## Mo$_2$CoPtAl$_8$ (R3), -4.5% biaxial strain parallel to (10-10)
r2SCAN results
V/N: 13.9 A^3/atom

## PdNi8CuSn2 (P3m1)
HISS results
V/N: 12.3 A^3/atom

## Mg3BN3 (P4/mmm)
PBEsol results
V/N: 10.6 A^3/atom
measured: Mg3BN3 (P63/mmc): volume 12.46 Å³/atom (diffraction)

## C$_5$H$_{14}$ClN$_3$ (P2$_1$/c), at 8 gigapascals
optB88-vdW results
V/N: 6.6 A^3/atom
measured: C5H14ClN3 (P21/c) at ambient pressure: volume 8.96 Å³/atom (143 K, diffraction)